{"formula": "ordered TiSi0.75Ge0.25", "sg": "Fmmm", "case": "Sb_Ge, 1 out of 4", "xc": "r2SCAN+rVV10", "density of states within about 0.4 eV of the Fermi level [states/eV per atom]": 0.586}
{"formula": "HfTiO4", "sg": "I-4m2", "case": "(100) surface, 5.8 Å film", "xc": "GGA-PBE", "ionization potential [eV]": 6.6}
{"formula": "CoCu3", "sg": "R-3m", "xc": "MACE-MPA-0 (machine-learned potential)", "lowest optical phonon at the zone centre (negative if imaginary) [cm⁻¹]": 79.36}
{"formula": "pyrite-type PtSb2", "sg": "Pa-3", "case": "(111) surface, 7.5 Å film", "xc": "r²SCAN", "remark": "doubtful: the cell's symmetry or starting geometry may have kept it from a lower structure", "work function [eV]": 4.7}
{"formula": "(1 1 0)-oriented TaAsP surface", "sg": "C2/m", "case": "film 12.3 angstroms in thickness", "xc": "HSEsol", "calculated band gap [eV]": 0.0}
{"formula": "ordered Sn0.25Ge0.75Se2", "sg": "P-4", "case": "Bi_Ge (site 1 of 2), 1 out of 6", "xc": "r²SCAN", "remark": "doubtful", "net spin moment of the cell [μB]": 0.333, "largest spin moment on one atom [μB]": 0.076}
{"formula": "ZrVS4", "sg": "P-6m2", "case": "As_S (next to 3 Zr), 1-in-16 doping, with +1% equibiaxial strain parallel to (0001)", "xc": "PBE+D3(BJ)", "substitution energy [eV]": 2.5}
{"formula": "L10 NiFe", "xc": "GGA-PBEsol", "density of states within about 0.2 eV of the Fermi level [states/eV per atom]": 0.627, "mean Fermi velocity [10⁵ m/s]": 4.505, "spin polarisation near the Fermi level [%]": -30.34, "largest spin moment on one atom [μB]": 2.522, "experiment": "Fe0.5Ni0.5 (alloy, Fm-3m): ordered moment = 2.54 μB (single crystal, for Fe, 300 K, disordered, neutron scattering)"}
{"formula": "ordered Sn0.5Ge0.25Si0.25O2", "sg": "Cmmm", "case": "V_Sn^{0}, 24-site supercell, all Δμ = 0 relative to the elemental phases", "xc": "SevenNet-l3i5 (machine-learned potential)", "formation energy [eV]": 9.6}
{"formula": "CdGeSe2", "sg": "R3m", "xc": "DFT-LDA", "remark": "doubtful: it includes the strain energy of another functional's geometry", "formation energy [eV/atom]": -0.1}
{"formula": "ordered Na0.5Li1.5CO3", "sg": "C2/m", "xc": "GGA-PBE", "highest zone-centre vibration of the computed cell [cm⁻¹]": 1455}
{"formula": "(0 1 0)-oriented ditantalum pentoxide surface", "sg": "Pmmn", "case": "film 13.0 angstroms in thickness", "xc": "GGA-PBEsol", "surface energy [J/m2]": 0.7}
{"formula": "PbSbO2Cl", "sg": "Cmcm", "case": "(100) surface, 5.7 Å film", "xc": "GGA-PBE", "ionization potential [eV]": 6.2}
{"formula": "Ti3NbN4", "sg": "R-3m", "case": "Hf_Nb, 1 out of 4", "xc": "DFT-LDA", "lattice constant a [Å]": 2.986, "lattice constant c [Å]": 29.44, "mean distance from the doped site to its 6 nearest neighbours [Å]": 2.174, "change in volume per atom [%]": 0.573}
{"formula": "In2TeSe", "sg": "R3m", "case": "sheet, 2 layers", "xc": "r2SCAN+rVV10", "ionization potential [eV]": 5.4}
{"formula": "PtCu2", "sg": "I4/mmm", "xc": "GGA-PBEsol", "lattice constant a [Å]": 2.756, "lattice constant c [Å]": 9.963, "density [g/cm³]": 14.14, "mean distance to the nearest neighbour [Å]": 2.516, "shortest distance between two atoms [Å]": 2.471}
{"formula": "Hf3NbN4", "sg": "Pm-3m", "case": "neutral Hf-on-Nb antisite, 32-atom cell, from the pure elements", "xc": "WC", "remark": "doubtful: it includes the strain energy of another functional's geometry", "formation energy [eV]": -1.7}
{"formula": "ordered GaP0.4As0.2Sb0.4", "sg": "Cm", "case": "As_Sb^{0} (site 1 of 2), 30-site supercell, all Δμ = 0 relative to the elemental phases", "xc": "PBE+D3", "remark": "doubtful: it includes the strain energy of another functional's geometry", "formation energy [eV]": -0.6}
{"formula": "ordered W0.5Mo0.5S1.5Te0.5", "sg": "P3m1", "xc": "rev-vdW-DF2", "lattice constant a [Å]": 3.257, "lattice constant c [Å]": 12.75}
{"formula": "SbFeO3", "sg": "R3m", "case": "V_Sb^{0}, 30-site supercell, all Δμ = 0 relative to the elemental phases", "xc": "GGA-PBEsol", "remark": "doubtful", "formation energy [eV]": 4.1}
{"formula": "fluorite-type strontium dichloride", "sg": "Fm-3m", "case": "Na_Sr, 1 out of 16", "xc": "GGA-PBEsol", "calculated widest gap near the Fermi level [eV]": 5.192, "calculated gap between filled and empty levels [eV]": 0.000, "experiment": "undoped SrCl2 (Fm-3m): band gap = 7.5 eV (Cl K and L2)"}
{"formula": "matlockite-type BaFI", "sg": "P4/nmm", "xc": "GGA-PBE", "remark": "doubtful", "lattice constant c [Å]": 8.471, "experiment": "c = 7.96 Å (PbFCl type)"}
{"formula": "HfNb2CN2", "sg": "P-3m1", "case": "Na_Hf, 1 out of 4", "xc": "GGA-PBEsol", "density of states within about 0.4 eV of the Fermi level [states/eV per atom]": 0.280}
{"formula": "HfNbS4", "sg": "P2/m", "xc": "optB88-vdW", "density of states within about 0.2 eV of the Fermi level [states/eV per atom]": 0.388}